wurtzite cadmium telluride; DFT-HSE06; calculated energy band gap 1.60 eV [experiment: CdTe (wurtzite, P63mc): band gap = 1.53 eV (nanostructure, micro-photoluminescence)]
rhombohedral MgZnO2 (R3m), biaxially strained by +0.5% in the (0001) plane; rigid-ion Morse (force field); strain energy per atom 0.430 meV/atom; average in-plane stress (σxx + σyy)/2 (tensile > 0) 1.152 GPa
tetragonal PtFe (P4/mmm); BLYP; total magnetic moment per atom 1.46 μB per atom [experiment: Fe0.5Pt0.5 (alloy, Fm-3m): saturation moment per atom = 1.48 μB (4.2 K, magnetization)]
tetragonal CdHgTe2 (P-4m2); PBE+D3(BJ); atomic volume 35.1 Å3/atom
rhombohedral Hf2Zr3O10 (R-3m), biaxially strained by -1.5% in the (11-20) plane; DFT-PBE; atomic volume 10.9 Å3/atom
trigonal Hg3SSeTe (P3m1), in the unit cell of Cd3SSeTe; PET-MAD-S 1.6 (machine-learned potential) (remark: without LO-TO splitting); highest-frequency Γ mode without LO–TO splitting 253 1/cm
double perovskite barium nickel tungstate; MACE-MPA-0 (machine-learned potential); atomic volume 13.8 Å3/atom [experiment: volume = 13.11 Å³/atom (diffraction)]
tetragonal BiAlO3 (I4/mcm); DFT (LDA); electron band mass 0.19 m_e
monoclinic TiHf2NbO8 (C2/m); DFT-PBE; average distance from the Hf site to its 6 nearest neighbors 2.093 Å
tetragonal TlInSb2 (P4/mmm); DFT-PBEsol; ρ_calc 8.425 g/cc; mean nearest-neighbour (NN) spacing 3.135 Å; unit-cell parameter a 4.017 Å; lattice constant c 6.872 Å; average distance from the Sb site to its 14 nearest neighbors 3.539 Å
Y2CaSe4 (Fd-3m); MACE-MPA-0 (machine-learned potential); Voigt–Reuss–Hill shear modulus 7.70 GPa; Young's modulus E in the Hill approximation 21.80 GPa; elastic stiffness c11 46.04 GPa; elastic stiffness c12 41.59 GPa; elastic stiffness c44 16.48 GPa; Poisson's ratio from the Hill-averaged bulk and shear moduli 0.416
trigonal Cd3Be3SSe5 (P3m1), biaxially strained by -4.5% in the (0001) plane; DFT-PBE; electron band mass 0.12 m_e
fcc Ir (Fm-3m); GFN1-xTB (tight binding); Voigt–Reuss–Hill shear modulus 109.6 GPa; Young's modulus E in the Hill approximation 280.6 GPa; elastic stiffness c11 351.2 GPa; elastic stiffness c12 143.4 GPa; elastic stiffness c44 113.6 GPa; Poisson's ratio from the Hill-averaged bulk and shear moduli 0.280 [experiment: shear modulus = 209.6 GPa (polycrystal, 293 K), Young's modulus = 528 GPa (fcc), C11 = 600 GPa (single crystal, 294 K), C12 = 249 GPa (fcc), C44 = 270 GPa (0 K), Poisson's ratio = 0.26 (fcc, 298 K, annealed)]
cubic SrMg (Pm-3m); DFT-r2SCAN (remark: without LO-TO splitting); highest-frequency Γ mode without LO–TO splitting 171 1/cm
hexagonal CsInO2 (P6_3/mmc), under an applied pressure of 4 GPa; DFT-PBEsol; electron band mass 0.29 m_e
LaSc2S4Br (P4/mmm), +4.5% shear strain between [001] and [100]; DFT-PBEsol; electron band mass 0.72 m_e
Ca3PH3 (Pm-3m), on the lattice of Ca3PF3; DFT-PBE; electron band mass 0.67 m_e
trigonal CdZnSeTe (P3m1); DFT-r2SCAN; calculated energy band gap 0.37 eV
monoclinic Si3C2Ge (Cm); DFT-PBEsol; enthalpy of formation 0.19 eV atom⁻¹
trigonal Cu2InGaO4 (P-3m1); RPBE; elastic stiffness c33 333.7 GPa; elastic stiffness c44 17.65 GPa; Poisson's ratio from the Hill-averaged bulk and shear moduli 0.358; longitudinal acoustic velocity (polycrystalline average) 5.292 km s⁻¹; isotropic aggregate VS 2.486 km s⁻¹; Debye temperature ΘD from the average sound velocity 351.9 K
In2GaAl3P6 (Cm); PET-OMat-S (machine-learned potential) (remark: without LO-TO splitting); highest-frequency Γ mode without LO–TO splitting 433 1/cm
monoclinic GeSi2O6 (C2), +2% [001] uniaxial strain; DFT-r2SCAN (remark: without LO-TO splitting); highest-frequency Γ mode without LO–TO splitting 1125 1/cm
Ni2Cu3 (C2/m), +1.2% biaxial strain in the (001) plane; DFT-PBE (remark: doubtful); density of states N(E) averaged over approximately EF ± 0.2 eV 0.761 states/eV per atom
orthorhombic Mn2GaB (Pmn2_1); DFT (LDA) (remark: doubtful: it includes the strain energy of another functional's geometry); enthalpy of formation -0.01 eV atom⁻¹
ZrSiC2 (P3m1); SevenNet-0 (machine-learned potential); minimum optical phonon frequency ω_min at the Γ point (imaginary modes negative) 47.87 1/cm
rhombohedral CsBiF6 (cesium hexafluorobismuthate) (R-3), strained +1.8% in shear between [1-100] and [0001]; PBEsol+D3 (remark: doubtful: the differences between the cells may be largely numerical noise or rounding); electron band mass 1.17 m_e
tetragonal Hf3ZrO8 (P-4m2), biaxially strained by -0.5% in the (100) plane; HSE06@PBE; calculated Eg (direct) 6.318 eV
Ruddlesden–Popper Sr3V2O7 (I4/mmm), +2% [001] uniaxial strain; DFT-PBE; density of states N(E) averaged over approximately EF ± 0.4 eV 0.308 states/eV per atom
I-AuBr (I41/amd); PBE+D3(BJ); electron band mass 0.18 m_e
Ti3Nb2VN6 (Amm2), +1.5% biaxial strain in the (001) plane; DFT-r2SCAN; unit-cell parameter a 5.359 Å; b-axis lattice constant 2.967 Å; lattice constant c 15.05 Å; ρ_calc 6.446 g/cc; mean nearest-neighbour (NN) spacing 2.130 Å; min. V–1NN distance 2.099 Å
VGe2Sb (R3m); MACE-MPA-0 (machine-learned potential); enthalpy of formation 0.19 eV atom⁻¹
cubic MgAu3 (Pm-3m); DFT (LDA); enthalpy of formation -0.42 eV atom⁻¹